## hexagonal Mo3NH2 in P-6m2
r2SCAN meta-GGA results
E_form: -0.26 eV atom⁻¹

## rhombohedral manganese bismuth telluride in R-3m
r²SCAN+rVV10 results
largest atom-resolved magnetic moment: 4.47 μ_B
magnetic polarization J: 0.00 T
energy of the lowest non-ferromagnetic order relative to the ferromagnetic state: -2 meV per magnetic atom
lab value: ordered moment = 4.04 μB (for Mn, 10 K, neutron powder diffraction)

## tetragonal AcNbO4 in I41/a
HSE06 hybrid DFT results
computed energy band gap: 6.05 eV

## LaSbS in P4/nmm, (001) surface
r²SCAN+rVV10 results
surface energy γ: 0.80 J/m^2

## InGeTe2 in P-3m1
the learned potential PET-MAD, at its own relaxed structure and not DFT's results
MLIP-relaxed volume: 31.33 Å^3/atom
formation energy ΔEf with structures relaxed and evaluated by a machine-learned interatomic potential: -0.227 eV atom⁻¹
MLIP energy above competing phases (MLIP-relaxed structures): 86 meV/atom

## tetragonal WGe in P4/nmm
r2SCAN meta-GGA results
E_form: 0.11 eV atom⁻¹

## rhombohedral Mn2Fe2OsF15 in R-3c
r²SCAN+U results
largest atom-resolved magnetic moment: 4.07 μ_B
magnetic polarization J: 0.00 T

## triclinic Ge2ON2 in P-1
r2SCAN meta-GGA results
net magnetic moment μ: 0.00 μB per atom

## cubic Ti3VFe4Co4Si4 in Fm-3m
r2SCAN meta-GGA results
remark: the magnetic order is undecided
largest atom-resolved magnetic moment: 1.15 μ_B
magnetic polarization J: 0.00 T
magnitude of the spin polarization at the Fermi level: 0.00 %
energy of the lowest non-ferromagnetic order relative to the ferromagnetic state: -2 meV per magnetic atom

## rhombohedral PtRh2Se5 in R-3m
r²SCAN+rVV10 results
cell volume per atom: 20.4 Å^3/atom

## monoclinic Tb3Cr3Te4 in Pm
r2SCAN meta-GGA results
E_form: -0.61 eV atom⁻¹

## hexagonal Nb3V2N6 in P63/mcm
DFT (PBEsol) results
net magnetic moment μ: 0.06 μB per atom

## orthorhombic carbon dioxide in Ima2
optB86b-vdW results
cell volume per atom: 12.7 Å^3/atom
lab value: CO2 (Pa-3): volume = 14.82 Å³/atom (150 K, diffraction)

## half-Heusler VCoSb
r2SCAN meta-GGA results
crystal density: 7.84 g/cm3
energy above the lowest-energy combination of other phases: 53 meV/atom
cohesion energy: 4.16 eV atom⁻¹
electronic DOS g(EF): 0.96 per eV per atom

## monoclinic Ba4SnC3 in C2/m
r2SCAN meta-GGA results
cell volume per atom: 33.5 Å^3/atom

## ClF5 in Pnma, (210) surface
r2SCAN meta-GGA results
surface energy γ: 0.02 J/m^2